We ran DFT (PBE) on rhombohedral KNbSe3 (space group R3m) and found that its volume is 28.0 Å³ per atom. We ran optB88-vdW on orthorhombic Ta2O5 (space group Pmm2) and found that its volume is 12.6 Å³ per atom. Experimentally, Ta2O5 (Pmmm) has a volume of 12.73 Å³/atom (diffraction). We ran MACE-MPA-0 (machine-learned potential) on ZrOTe (space group F-43m) and found that its volume is 22.5 Å³ per atom. We ran rigid-ion Morse (force field) on cubic BaTiO3 (biaxially strained by +1.2% in the (001) plane) and found that its volume is 13.0 Å³ per atom. As measured, unstrained BaTiO3 (Pm-3m) has a volume of 12.86 Å³/atom (diffraction). When γ-TaNO (biaxially strained by +1.6% in the (001) plane) is calculated with DFT (r2SCAN), the volume is 13.8 Å³ per atom. Experimentally, unstrained TaNO (C2/m) has a volume of 13.51 Å³/atom (diffraction). We ran DFT (PBE) on cubic RbAu (space group Pm-3m) and found that its volume is 37.0 Å³ per atom. In the lab, it shows a volume of 34.64 Å³/atom (diffraction). We ran DFT (PBE) on tetragonal Bi2O2Se (space group I4/mmm) (uniaxially strained by -0.75% along [001]) and found that its volume is 19.0 Å³ per atom. In experiments on unstrained Bi2O2Se (I4/mmm), the volume is 18.49 Å³/atom (diffraction). When monoclinic Ga3AlN4 (space group Cm) (uniaxially strained by +1.5% along [001]) is calculated with DFT (PBEsol), the volume is 11.2 Å³ per atom. When orthorhombic NiAg2Al5 (space group Pmm2) (biaxially strained by +1.2% in the (001) plane) is calculated with MACE-MPA-0 (machine-learned potential), the volume is 15.7 Å³ per atom. When NiAs-type MnSe (uniaxially strained by +0.5% along [1-100]) is calculated with DFT (PBE), the volume is 19.2 Å³ per atom. Experiment gives unstrained MnSe (P63mc) a volume of 24.70 Å³/atom (diffraction). When tetragonal In2TeSe (space group P4/mmm) is calculated with TPSS, the volume is 26.1 Å³ per atom. We ran PET-MAD-S 1.6 (machine-learned potential) on monoclinic Cd3Se3O10 (space group P2_1) (biaxially strained by -3% in the (010) plane) and found that its volume is 13.8 Å³ per atom. Measurements on unstrained Cd3Se3O10 (P21) find a volume of 14.24 Å³/atom (293 K, diffraction).